Calculated properties

When Ga5AlN6 in Cmmm is calculated with PBEsol, the cell volume per atom is 9.2 Å³ per atom.
When epsilon1-Cu3Ge is calculated with r2SCAN+SOC, the cell volume per atom is 12.4 Å³ per atom.
When orthorhombic HgZn3SeTe3 in Pmm2, #25 is calculated with PBEsol, the cell volume per atom is 27.9 Å³ per atom.
When rhombohedral Ag3AuTeSe in R3, #146 is calculated with PBEsol, the cell volume per atom is 22.8 Å³ per atom.
We ran r2SCAN+D3(BJ)-ATM+SOC on tetragonal YSi2 (under uniaxial strain of -3% in the [100] direction) and found that its cell volume per atom is 18.8 Å³ per atom. Measurements on unstrained YSi2 (P6/mmm) find a volume of 17.53 Å³/atom (diffraction).
We ran PET-OMat-S+D3(BJ) (machine-learned potential) on monoclinic Au2N2C2SO in Pm, #6 ((001)-plane biaxial strain: +2%) and found that its cell volume per atom is 18.2 Å³ per atom.
We ran BEEF-vdW on monoclinic NbWS4 in C2/m, #12 and found that its cell volume per atom is 20.1 Å³ per atom.
We ran vdW-DF3-opt1 on monoclinic K2HSBr in P21/m, #11 and found that its cell volume per atom is 26.5 Å³ per atom.
We ran PBEsol on tetragonal OsB in I41md, #109 and found that its cell volume per atom is 10.3 Å³ per atom.
When rhombohedral KLaSe2 in R-3m, #166 is calculated with PET-OMat-S (machine-learned potential), the cell volume per atom is 32.9 Å³ per atom.
We ran PBEsol on tetragonal AuCu3Li4 in P4/mmm, #123 and found that its cell volume per atom is 12.9 Å³ per atom.
We ran r²SCAN on rhombohedral Mg2CdZnO4 in R-3m, #166 and found that its cell volume per atom is 10.3 Å³ per atom.